Computed values

MgZnO2 (Cm); PBE0@PBE; theoretical widest gap near the Fermi level 4.262 eV; theoretical gap between filled and empty levels 4.262 eV [experiment: Mg0.5Zn0.5O (alloy): band gap 4.5 eV (film, metastable solid solution)]
hexagonal WO3 (P6/mmm); DFT-LDA; theoretical widest gap near the Fermi level 0.529 eV; theoretical gap between filled and empty levels 0.529 eV [experiment: WO3 (P6/mmm): band gap 2.81 eV (nanostructure, UV-vis diffuse reflectance)]
Mo₂SSe₃ (P3m1), P_S center, 1 in 4; optB88-vdW; theoretical widest gap near the Fermi level 0.353 eV; theoretical gap between filled and empty levels 0.000 eV
Na₃BiO₄ (Cmmm), N_O center (6-fold site), under -0.8% of biaxial strain in the (001) plane (on the ordered crystal's own axes), 6.25% N; DFT (PBEsol); theoretical widest gap near the Fermi level 0.653 eV; theoretical gap between filled and empty levels 0.653 eV [experiment: undoped Na3BiO4 (monoclinic, P2/c): band gap 2.61 eV (powder)]